First-principles data

formula & space group & case & functional & volume [Å3/atom] & experimental value \\
\hline
AuCu3-type MgPd$_3$ & - & - & r2SCAN & 15.2 & - \\
cubic Laves phase SrPd2 & Fd-3m & - & PET-OMat-S (machine-learned potential) & 20.8 & volume 19.97 Å³/atom (diffraction) \\
V & Im-3m & - & LDA & 12.5 & volume 13.86 Å³/atom (diffraction) \\
Pd & - & +0.75% biaxial strain in the (001) plane & r2SCAN & 15.0 & unstrained Pd (Fm-3m): volume 14.71 Å³/atom (diffraction) \\